First-principles data

[r²SCAN] Al₃C (space group R-3m, #166): average volume per atom = 13 Å³ per atom
[r²SCAN] Be₂(BO₃)F (space group R32, #155): average volume per atom = 10 Å³ per atom [measured: Be2(BO3)F (C2/c): volume = 10.13 Å³/atom (diffraction)]
[r2SCAN+U] Sr2MnZrO6 (space group Fm-3m): average volume per atom = 12 Å³ per atom
[r²SCAN] chalcopyrite AgAlSe2 (space group I-42d): average volume per atom = 25 Å³ per atom [measured: volume = 23.83 Å³/atom (diffraction)]
[r²SCAN] SrMgF4 (space group Cmc21): average volume per atom = 13 Å³ per atom [measured: SrMgF4 (P21): volume = 13.31 Å³/atom (298 K, diffraction)]
[r²SCAN] Cu₂In₂Se₃S (space group C2, #5): average volume per atom = 24 Å³ per atom
[HSE06+D3] stannite-type Cu₂CdSiTe₄: average volume per atom = 27 Å³ per atom
[r²SCAN] Hf4Ni3P8 (space group P-4m2): average volume per atom = 15 Å³ per atom
[r2SCAN+rVV10] AgHg₂GaSe₄ (space group I-42m, #121): average volume per atom = 27 Å³ per atom
[r²SCAN] HgAs2 (space group P-3m1): average volume per atom = 28 Å³ per atom
[r²SCAN] Fe5Co (space group Cmmm): average volume per atom = 12 Å³ per atom
[r²SCAN] B2 ScIr (space group Pm-3m): average volume per atom = 17 Å³ per atom [measured: volume = 16.48 Å³/atom (diffraction)]
[r²SCAN] PrCo₂B₂ (space group I4/mmm, #139): average volume per atom = 13 Å³ per atom
[r²SCAN] Al₂GeS (space group I-42d, #122): average volume per atom = 22 Å³ per atom
[r2SCAN+rVV10] Ca₃(TeO₃)₂Br₂ (space group C2/m, #12): average volume per atom = 20 Å³ per atom
[r²SCAN] TaFeP (space group Pnma, #62): average volume per atom = 12 Å³ per atom
[r²SCAN] Fe₆Al₅Ge (space group P2/m, #10): average volume per atom = 13 Å³ per atom
[r²SCAN] spinel cadmium aluminum oxide (space group Fd-3m, #227): average volume per atom = 10 Å³ per atom
[r²SCAN] Y₃IrGe₃ (space group C2/m, #12): average volume per atom = 21 Å³ per atom
[r²SCAN] Hf₂Zn₃ (space group Cmcm, #63): average volume per atom = 17 Å³ per atom
[r²SCAN] SrPb₂SnTe₄ (space group R-3m, #166): average volume per atom = 35 Å³ per atom
[r2SCAN+rVV10] YAgTe2 (space group P-421m): average volume per atom = 29 Å³ per atom
[HSE06] Ba₃Hf₂O₇ (space group I4/mmm, #139): average volume per atom = 16 Å³ per atom
[GGA-PBEsol] HfZrC (space group C2/m, #12): average volume per atom = 16 Å³ per atom